We ran r²SCAN on Ni8Pt2Ge (C2/m) and found that its cell volume per atom is 11.7 Å³ per atom.
We ran r²SCAN on K3TlLa2O6 (C2/m) and found that its cell volume per atom is 17.7 Å³ per atom.
When SnVF4 (C2/c) is calculated with r2SCAN+U, the cell volume per atom is 14.6 Å³ per atom.
When BaSrZnN2 (I4mm) is calculated with r²SCAN, the cell volume per atom is 20.9 Å³ per atom.
When Ba2Au6AlGe (Immm) is calculated with r²SCAN, the cell volume per atom is 25.2 Å³ per atom.
When YFeGa5 (P4/mmm) is calculated with r²SCAN, the cell volume per atom is 17.4 Å³ per atom.
When FeRu6Al5 (Immm) is calculated with r²SCAN, the cell volume per atom is 13.2 Å³ per atom.
We ran r²SCAN on Nb5Ru6Al (Immm) and found that its cell volume per atom is 15.4 Å³ per atom.
We ran r²SCAN on Co2NiPt9 (P4/mmm) and found that its cell volume per atom is 14.4 Å³ per atom.
We ran r2SCAN+rVV10 on CaPtBi2 (P4/nmm) and found that its cell volume per atom is 25.7 Å³ per atom.
When Tl2TmYSe4 (P2/m) is calculated with r2SCAN+rVV10, the cell volume per atom is 28.1 Å³ per atom.
When Na3Y3PaS8 (R-3m) is calculated with r²SCAN, the cell volume per atom is 24.5 Å³ per atom.
We ran r²SCAN on MgAlNpO6 (P-31c) and found that its cell volume per atom is 11.2 Å³ per atom.
We ran r²SCAN on Tl2BaIrO6 (Pmn21) and found that its cell volume per atom is 14.9 Å³ per atom.
We ran r²SCAN on Fe2Co5Ni (I4/mmm) and found that its cell volume per atom is 11.0 Å³ per atom.
When HfFeBC (P4/nmm) is calculated with r²SCAN, the cell volume per atom is 10.6 Å³ per atom.
When HfPt8Cu2 (C2/m) is calculated with r²SCAN, the cell volume per atom is 15.1 Å³ per atom.
When ZnGa (P4/mmm) is calculated with r²SCAN, the cell volume per atom is 15.9 Å³ per atom.
We ran r²SCAN on Y2Au (Cmc21) and found that its cell volume per atom is 27.6 Å³ per atom. As measured, Y2Au (Pnma) has a volume of 26.05 Å³/atom (293 K, diffraction).
We ran r2SCAN+rVV10 on Rb2PbPuTe4 (P2/m) and found that its cell volume per atom is 38.8 Å³ per atom.
We ran r²SCAN on Nb3Fe8Ga (R3m) and found that its cell volume per atom is 13.3 Å³ per atom.
When BaCa2Au6 (Immm) is calculated with r²SCAN, the cell volume per atom is 24.8 Å³ per atom.
When RhAuAl2 (Cm) is calculated with r²SCAN, the cell volume per atom is 14.8 Å³ per atom.
When SrAgAu2Zn (I-4m2) is calculated with r²SCAN, the cell volume per atom is 22.1 Å³ per atom.
When Ti2AlSi3 (Amm2) is calculated with r²SCAN, the cell volume per atom is 14.5 Å³ per atom.
We ran r2SCAN+rVV10 on FeTa4Te4 (Pbam) and found that its cell volume per atom is 26.1 Å³ per atom.
We ran r2SCAN+rVV10 on AgBi2InSe5 (Cmc21) and found that its cell volume per atom is 27.2 Å³ per atom.
When Pt2TaAl (P4/mmm) is calculated with r²SCAN, the cell volume per atom is 15.2 Å³ per atom.
We ran r²SCAN on TiInBi (Fddd) and found that its cell volume per atom is 23.8 Å³ per atom.
We ran r²SCAN on MgNiRh2 (P4/mmm) and found that its cell volume per atom is 13.3 Å³ per atom.
When HfTi4Te8 (C2) is calculated with r2SCAN+rVV10, the cell volume per atom is 27.1 Å³ per atom.
When LiCaMnF6 (C2/c) is calculated with r2SCAN+U, the cell volume per atom is 12.3 Å³ per atom.